Calculations on a (100) film of TaGa3 (about 10 Å thick, with Al for the outermost Ga) with GGA-PBEsol yield a DOS within ~0.2 eV of EF of 0.407 states/eV per atom.
Calculations on the (112̄0) MoSiC₂ surface [#186] (6.2 Å slab) with GGA-PBEsol yield a DOS within ~0.2 eV of EF of 0.403 states/eV per atom.
Calculations on the (110) CoNiCu₂ surface [#47] (4.1 Å slab) with r²SCAN yield a DOS within ~0.2 eV of EF of 0.689 states/eV per atom, a spin polarization ratio near the Fermi energy of -58.91 % and a largest atomic spin magnetic moment of 1.998 Bohr magnetons.
With GGA-PBE, we obtain for the (110) L10 AuAg surface [#123] (8.2 Å slab) a DOS within ~0.2 eV of EF of 0.336 states/eV per atom.
With r2SCAN+rVV10, we obtain for the (001) surface of PdNiGeSi [P21] (11.1 Å film) a DOS within ~0.2 eV of EF of 0.445 states/eV per atom.
With GGA-PBEsol, we obtain for the (110) PdPb₄ surface [#68] (8.8 Å slab) (remark: doubtful) a DOS within ~0.2 eV of EF of 0.401 states/eV per atom.
With r2SCAN+SOC, we obtain for the (010) surface of PtNiSi2 [Pmc21] (11.7 Å film) a DOS within ~0.2 eV of EF of 0.480 states/eV per atom.
Calculations on the (10-10) surface of GaAl [R-3m] (5.0 Å film) with GGA-PBE (remark: doubtful) yield a DOS within ~0.2 eV of EF of 0.529 states/eV per atom.
Calculations on HfTa₃ [#65] with GGA-PBEsol yield a DOS within ~0.2 eV of EF of 1.470 states/eV per atom.
Calculations on the (001) surface of Mn [Fm-3m] (14.0 Å film) with LDA (remark: doubtful) yield a DOS within ~0.2 eV of EF of 1.707 states/eV per atom.
Calculations on the (001) B11 TiCu surface (11.7 Å slab) with GGA-PBEsol yield a DOS within ~0.2 eV of EF of 1.108 states/eV per atom.
Calculations on a (001)-cut slab of Ru₂Al₃ (approx. thickness 7 Å, Cu instead of the outermost Al) with LDA yield a DOS within ~0.2 eV of EF of 1.045 states/eV per atom.
With GGA-PBEsol, we obtain for gamma′-TiNi₃ a DOS within ~0.2 eV of EF of 0.492 states/eV per atom and a mean Fermi speed of 1.906 10⁵ m/s.
With GGA-PBE, we obtain for a (110)-cut slab of TiNiGe₂ (approximately 10 Å thick, indexed in the ordered unit cell, with Pt on the outermost Ni sites) a DOS within ~0.2 eV of EF of 0.644 states/eV per atom.
Calculations on the (100) MoRuGe₂ surface [#4] (9.8 Å slab) with GGA-PBE yield a DOS within ~0.2 eV of EF of 0.766 states/eV per atom.
With rSCAN, we obtain for a two-dimensional structure of NbSTe [#160] (1L) a DOS within ~0.2 eV of EF of 1.090 states/eV per atom.
With r²SCAN, we obtain for the (111) fcc Co surface (8.1 Å slab) a DOS within ~0.2 eV of EF of 0.720 states/eV per atom, a spin polarization ratio near the Fermi energy of -64.37 % and a largest atomic spin magnetic moment of 1.972 Bohr magnetons.
With GGA-PBE, we obtain for HfZrCN [#123] a DOS within ~0.2 eV of EF of 0.231 states/eV per atom and a mean Fermi speed of 8.666 10⁵ m/s.
With GGA-PBE, we obtain for the (100) HfZrN surface [#31] (8.1 Å slab) a DOS within ~0.2 eV of EF of 0.757 states/eV per atom.
Calculations on the (001) α-Al surface (4.0 Å slab) with r2SCAN+D4 yield a DOS within ~0.2 eV of EF of 0.489 states/eV per atom.
Calculations on MgSc₂Ga₂ [#127] with GGA-PBEsol (remark: doubtful) yield a DOS within ~0.2 eV of EF of 0.689 states/eV per atom.
With GGA-PBEsol, we obtain for the (110) surface of Co2CdSi [P4/mmm] (7.9 Å film) a DOS within ~0.2 eV of EF of 1.204 states/eV per atom.
With r2SCAN+rVV10, we obtain for In [#194] a DOS within ~0.2 eV of EF of 0.433 states/eV per atom.
With LDA, we obtain for rock-salt MnO (remark: not the ground state) a DOS within ~0.2 eV of EF of 0.510 states/eV per atom, a mean Fermi speed of 4.679 10⁵ m/s, a spin polarization ratio near the Fermi energy of 30.04 % and a largest atomic spin magnetic moment of 4.322 Bohr magnetons. Experimentally, it has an ordered moment of 4.55 μB (rhombohedrally distorted rocksalt, antiferromagnetic, for Mn, 7.7 K, neutron powder diffraction).
Calculations on the (110) surface of TiZrCN [P4/mmm] (9.0 Å film) with r²SCAN yield a DOS within ~0.2 eV of EF of 0.260 states/eV per atom.
Calculations on the (100) CoNiGeSi surface [#4] (4.5 Å slab) with r²SCAN yield a DOS within ~0.2 eV of EF of 0.582 states/eV per atom.
With LDA, we obtain for the (010) ZrTaN₂ surface [#12] (6.1 Å slab) a DOS within ~0.2 eV of EF of 0.514 states/eV per atom.
With GGA-PBEsol, we obtain for the (001) surface of RuCo6 [C2/m] (5.5 Å film) a DOS within ~0.2 eV of EF of 1.632 states/eV per atom, a spin polarization ratio near the Fermi energy of -37.68 % and a largest atomic spin magnetic moment of 1.775 Bohr magnetons.
With LDA, we obtain for Cu2Sb-type MnAlGe a DOS within ~0.2 eV of EF of 0.670 states/eV per atom, a spin polarization ratio near the Fermi energy of -62.61 % and a largest atomic spin magnetic moment of 1.627 Bohr magnetons. In the lab, MnAlGe (P4/nmm) shows an ordered moment of 1.7 μB (Cu2Sb type, for Mn, M(I) site).
With LDA, we obtain for the (110) InZrCN surface [#123] (4.6 Å slab) (remark: doubtful) a DOS within ~0.2 eV of EF of 0.095 states/eV per atom.
With GGA-PBE, we obtain for half-Heusler NiZnSb a DOS within ~0.2 eV of EF of 0.377 states/eV per atom and a mean Fermi speed of 8.421 10⁵ m/s.
With GGA-PBE, we obtain for the (001) LiAg surface [#141] (7.5 Å slab) (remark: doubtful) a DOS within ~0.2 eV of EF of 0.269 states/eV per atom.